compound; space group; case; measured; functional; remark; result
monoclinic TlCuBiCl6; C2; -; -; PBEsol; -; maximum local spin moment 0.492 Bohr magnetons
BaVRuO6; P312; (11-20) surface, 7.7 Å film; -; HSE06; not the ground state; maximum local spin moment 1.267 Bohr magnetons
CsReCl6; -; (11-20) film, ≈14-Å-thick layer with the outermost Cl substituted by Br, indices in the ordered crystal's lattice basis; -; PBEsol; -; maximum local spin moment 1.274 Bohr magnetons
Mg2CoWO6; R3; -; -; PBEsol+SOC; -; "maximum local spin moment 2.516 Bohr magnetons; largest single-atom μ_orb (magnitude) 0.171 Bohr magnetons"
MnSn2O2Cl2; -; sheet; -; r2SCAN+rVV10; -; maximum local spin moment 4.298 Bohr magnetons
monoclinic Rb2P2MnS6; P21/c; -; -; HSE06; -; maximum local spin moment 4.595 Bohr magnetons
monoclinic GdP5; P21/m; -; -; TASK; -; maximum local spin moment 6.794 Bohr magnetons
rhombohedral Rb2AgCrCl6; R-3; -; -; mTASK; -; maximum local spin moment 3.310 Bohr magnetons
GdTlSe2; R-3m; Hg substituting for Tl, 1 in 7; -; HSE06; -; maximum local spin moment 6.883 Bohr magnetons
double perovskite CaHe2ZrF6; -; V_Zr[0], 40 atoms per supercell; -; PBEsol+SOC; doubtful: the cell's symmetry or starting geometry may have kept it from a lower structure; maximum local spin moment 0.585 Bohr magnetons
monoclinic Ti5FeN6 (010); C2/m; thickness t = 8.9 Å; -; HSE12s; not the ground state; maximum local spin moment 3.657 Bohr magnetons
MgHfO3; R-3; neutral Hf interstitial, 40-atom cell; -; PBEsol; doubtful: differences from other cells or methods may come from unequal k-meshes, smearings or other settings; maximum local spin moment 0.415 Bohr magnetons
tetragonal Sr2FeAlO6; P4/mmm; Zn_Al, sublattice concentration 1/4; -; PBEsol; -; maximum local spin moment 2.350 Bohr magnetons
VAlO3; P21/m; (100) surface, 19.6 Å film; -; HISS; not the ground state; maximum local spin moment 1.701 Bohr magnetons
monoclinic MoGaO3 (001); C2/c; thickness t = 7.8 Å; -; r²SCAN; "not the ground state; doubtful"; maximum local spin moment 1.886 Bohr magnetons
monoclinic CuFe4NiO8; C2/m; -; -; PBEsol+SOC; doubtful: the moment doesn't fit the electron count, so bands are partly filled on this k-mesh; "maximum local spin moment 3.546 Bohr magnetons; largest single-atom μ_orb (magnitude) 0.141 Bohr magnetons"
monoclinic Sr2PrSbO6; P21/c; -; -; PBEsol; -; maximum local spin moment 1.793 Bohr magnetons
orthorhombic CuGeO3; Pmma; -; -; N12; not the ground state; maximum local spin moment 0.591 Bohr magnetons
tetragonal UOSe; P4/nmm; -; ordered moment 2.2 μB (for U, 4.2 K); PBEsol+U; -; maximum local spin moment 2.043 Bohr magnetons
tetragonal CoAl2S4; I41/amd; -; -; r²SCAN; not the ground state; maximum local spin moment 2.431 Bohr magnetons
Mg2MnSe3; Imm2; -; -; HSE06; not the ground state; maximum local spin moment 4.512 Bohr magnetons
gamma-MnO2 (001); C2/m; thickness t = 6.0 Å; -; r²SCAN; not the ground state; maximum local spin moment 2.660 Bohr magnetons
YbMnSb2; P4/nmm; -; YbMnSb2 (orthorhombic Pnma): ordered moment 3.17 μB (single crystal, for Mn, single-crystal neutron diffraction); LDA+U; "4f levels left out; 4f moments left out"; maximum local spin moment 4.102 Bohr magnetons
rhombohedral MgSc2MoO6; R3; -; -; r²SCAN; -; maximum local spin moment 1.226 Bohr magnetons